Calculated properties

wurtzite MgTe in P63mc, +1.5% biaxial strain in the (10-10) plane; PET-MAD-S 1.6 (machine-learned potential); strain-induced change in total energy 2.606 meV atom⁻¹; mean in-plane stress (negative in compression) 0.788 GPa
LaFe₃O₆ in P3m1; HSE (remark: not the ground state); maximum spin magnetic moment on a single atom 4.081 μ_B
HfZrN₂ in P4/mmm, (001) biaxial strain, ε = -3%; WC; density of electronic states g(E) within roughly 0.2 eV on either side of the Fermi level 0.293 states/eV per atom; average electron speed at the Fermi level 10.31 10⁵ m/s
HfCo₂ in Fd-3m, P = 9 GPa; r²SCAN; lowest optical-branch frequency at the BZ center (negative for an imaginary mode) 122.8 cm⁻¹
ZrMn₂ Laves phase; PET-OMat-S (machine-learned potential); E_form -0.24 eV atom⁻¹; vs experiment: formation enthalpy = -66.6 kJ/mol (high-temperature drop calorimetry)
WMoO₆, sheet, uniaxial strain of +0.5% parallel to the shortest primitive vector; MACE-MPA-0 (machine-learned potential); strain-induced change in total energy 0.226 meV atom⁻¹; 2D uniaxial stress σ (positive in tension) 0.809 N/m
lutetium chromite in R-3c; PBE+U; calculated band gap 3.02 eV
In₄Se₃S in P3m1; rev-vdW-DF2 (remark: doubtful: the gap is so narrow that the bands may be inverted); harmonic mean of the directional hole effective masses 0.091 m_0
germanium selenide in Cmcm; rev-vdW-DF2; cell volume per atom 23.0 Å^3/atom; vs experiment: GeSe (Pnma): volume = 22.57 Å³/atom (diffraction)
TaWC₂ in P4/mmm, (100) biaxial strain, ε = +3.6%; r²SCAN; cell volume per atom 11.3 Å^3/atom
Re₄SSeTe₆ in P3m1; GGA-PBEsol; density of electronic states g(E) within roughly 0.4 eV on either side of the Fermi level 0.818 states/eV per atom; spin polarisation near the Fermi level 15.61 %; maximum spin magnetic moment on a single atom 0.547 μ_B
Cu₂ScGaO₄ in P-3m1; DFT-LDA; cell volume per atom 11.5 Å^3/atom
ZrSnCl₆ in P-31m; DFT-LDA (remark: doubtful: it includes the strain energy of another functional's geometry); E_form -1.64 eV atom⁻¹
CuGaSSe in I212121; GGA-PBE; length of lattice vector a 5.515 Å; b lattice parameter 5.552 Å; unit-cell parameter c 11.01 Å; mass density 4.815 g/cm³; average nearest-neighbor distance 2.359 Å
Hf5Ti3N8 in C2/m, +5.4% shear strain between [010] and [001]; MACE-MPA-0 (machine-learned potential); strain-induced change in total energy 12.96 meV atom⁻¹; shear stress τ 7.076 GPa
cubic strontium fluoride in Fm-3m, (110) biaxial strain, ε∥ = +1%, ε⊥ = 0; GW (G0W0 from PBE); calculated band gap 10.09 eV
BeCd4Se2Te3 in Cm, +2% uniaxial strain along [001]; r²SCAN; calculated Eg^dir 1.023 eV
Mn₂PBr in P3m1; rVV10; calculated band gap 0.00 eV
Sn₂Ge₃ in Cm, (001) biaxial strain, ε = +0.75%; GGA-PBEsol; cell volume per atom 27.6 Å^3/atom
MnFePtPd in P4mm; MACE-MPA-0 (machine-learned potential) (remark: not the ground state); E_form -0.17 eV atom⁻¹
Mo₂S₃Se in P-3m1; PBE+D3(BJ); harmonic mean of the directional hole effective masses 0.848 m_0
PbO, sheet; GGA-PBE (remark: without LO-TO splitting); highest Γ-point phonon frequency 461 cm⁻¹
AgV₃F₁₀ in Fdd2; PBE+U; length of lattice vector a 13.24 Å; b lattice parameter 16.11 Å; unit-cell parameter c 7.757 Å
MnB2 in P6/mmm; GGA-PBEsol (remark: not the ground state); mass density 5.730 g/cm³; average nearest-neighbor distance 1.894 Å; length of lattice vector a 2.976 Å; unit-cell parameter c 2.892 Å; average nearest-neighbor distance at the 12-coordinate Mn site 2.246 Å; vs experiment: density = 5.34 g/cm³ (hexagonal, theoretical density), a = 3.009, c = 3.037 Å (hexagonal)
Sr₆FeNi₃O₁₂ in R32; PBE+U; magnetic moment per atom 0.27 Bohr magnetons per atom
indium(I) chloride in Cmcm; r²SCAN (remark: doubtful); b lattice parameter 12.34 Å
Mg₂CdO₃ in C2/m, (100) biaxial strain, ε = +0.75%; PET-OMAD-S (machine-learned potential); strain-induced change in total energy 0.944 meV atom⁻¹; mean in-plane stress (negative in compression) 1.877 GPa
Au2VCS in P-6m2; BLYP; E_form 0.50 eV atom⁻¹
In₃GaN₄ in Cm; GGA-PBEsol; shortest Ga–X distance (X in the first shell) 1.967 Å; maximum distance from Ga to its first-shell neighbors 2.032 Å
rubidium hydrosulfide in P2₁/m; DFT-LDA; calculated band gap 2.82 eV
magnesium hafnate in Cmce; HSE06@PBE; calculated Eg^dir 5.033 eV
Mn4Ir3RhSi4 in Pm; GGA-PBE; shortest Ir–X distance (X in the first shell) 2.351 Å; maximum distance from Ir to its first-shell neighbors 2.439 Å